Volume: theory against experiment

### C10H8N2Se (P-1)
| source | value | notes |
|---|---|---|
| r²SCAN+rVV10 | 10.25 Å³/atom | calculated |
| lab | 10.78 Å³/atom | 110 K, diffraction |
| lab | 11.11 Å³/atom | 291 K, diffraction |

### Tb9Sb5O5 (P4/n)
| source | value | notes |
|---|---|---|
| r²SCAN | 22.82 Å³/atom | calculated |
| lab | 22.62 Å³/atom | 296 K, diffraction |

### Li2AuSn (F-43m)
| source | value | notes |
|---|---|---|
| r²SCAN | 16.99 Å³/atom | calculated |
| PBEsol+D3(BJ) | 15.87 Å³/atom | calculated |
| GGA-PBE | 17.47 Å³/atom | calculated |
| GGA-PBEsol | 16.67 Å³/atom | calculated |
| DFT-LDA | 16.14 Å³/atom | calculated |
| lab | 16.68 Å³/atom | diffraction |

### Rb2CrF6 (Fm-3m)
| source | value | notes |
|---|---|---|
| revTPSS | 18.02 Å³/atom | calculated |
| GGA-PBEsol | 16.87 Å³/atom | calculated |
| MACE-MPA-0 (machine-learned potential) | 20.58 Å³/atom | calculated |
| r²SCAN+U | 17 Å³/atom | calculated |
| GGA-PBE | 17.89 Å³/atom | calculated |
| lab | 17.20 Å³/atom | diffraction |

### tetragonal Mo5Si3 (I4/mcm)
| source | value | notes |
|---|---|---|
| r²SCAN | 14.22 Å³/atom | calculated |
| DFT-LDA | 13.81 Å³/atom | calculated |
| GGA-PBEsol | 14.05 Å³/atom | calculated |
| revTPSS | 14.09 Å³/atom | calculated |
| PBE0 | 14.02 Å³/atom | calculated |
| lab | 14.17 Å³/atom | diffraction |

### Dy2PtAl6Si4 (R-3m)
| source | value | notes |
|---|---|---|
| GGA-PBE | 19.57 Å³/atom | calculated |
| r²SCAN | 19.37 Å³/atom | calculated |
| lab | 19.37 Å³/atom | 293 K, diffraction |

### C22H18N4O4 (P-1)
| source | value | notes |
|---|---|---|
| r²SCAN+rVV10 | 8.87 Å³/atom | calculated |
| lab | 9.47 Å³/atom | 296 K, diffraction |

### C6H15BaO13P3 (P-1)
| source | value | notes |
|---|---|---|
| r²SCAN+rVV10 | 9.95 Å³/atom | calculated |
| lab | 10.31 Å³/atom | 293 K, diffraction |

### Rb5Au3O2 (Pbam)
| source | value | notes |
|---|---|---|
| GGA-PBEsol | 29.16 Å³/atom | calculated |
| r²SCAN+rVV10 | 28.92 Å³/atom | calculated |
| HSE | 30.98 Å³/atom | calculated |
| PET-MAD-S 1.6+D3(BJ) (machine-learned potential) | 28.98 Å³/atom | calculated |
| GGA-PBE | 31.75 Å³/atom | calculated |
| lab | 29.92 Å³/atom | diffraction |

### C8H6ClNO4 (P-1)
| source | value | notes |
|---|---|---|
| r²SCAN+rVV10 | 10.34 Å³/atom | calculated |
| lab | 11.35 Å³/atom | 293 K, diffraction |

### YbAuBi (F-43m)
| source | value | notes |
|---|---|---|
| r²SCAN+rVV10 | 26.54 Å³/atom | calculated |
| r²SCAN | 27.07 Å³/atom | calculated |
| lab | 26.74 Å³/atom | diffraction |

### ZrGa2 (Cmmm)
| source | value | notes |
|---|---|---|
| r²SCAN | 17.71 Å³/atom | calculated |
| r²SCAN+rVV10 | 17.52 Å³/atom | calculated |
| MACE-MPA-0 (machine-learned potential) | 18.01 Å³/atom | calculated |
| GGA-PBE | 18.01 Å³/atom | calculated |
| GGA-PBEsol | 17.32 Å³/atom | calculated |
| lab | 17.69 Å³/atom | diffraction |

### Ho2Zn17 (R-3m)
| source | value | notes |
|---|---|---|
| r²SCAN | 15.32 Å³/atom | calculated |
| lab | 16.00 Å³/atom | diffraction |

### (NH4)2CdNi(SCN)6 (P21/c)
| source | value | notes |
|---|---|---|
| r²SCAN+rVV10 | 14.61 Å³/atom | calculated |
| lab | 15.02 Å³/atom | 90 K, diffraction |

### C12H14BiBr5N2 (P21)
| source | value | notes |
|---|---|---|
| r²SCAN+rVV10 | 13.87 Å³/atom | calculated |
| lab | 14.14 Å³/atom | 293 K, diffraction |

### BeF2 (P6222)
| source | value | notes |
|---|---|---|
| DFT-LDA | 11.96 Å³/atom | calculated |
| SevenNet-0 (machine-learned potential) | 12.46 Å³/atom | calculated |
| r²SCAN | 12.14 Å³/atom | calculated |
| GGA-PBEsol | 12.29 Å³/atom | calculated |
| CHGNet 0.3.0 (machine-learned potential) | 12.46 Å³/atom | calculated |
| lab | 12.43 Å³/atom | diffraction |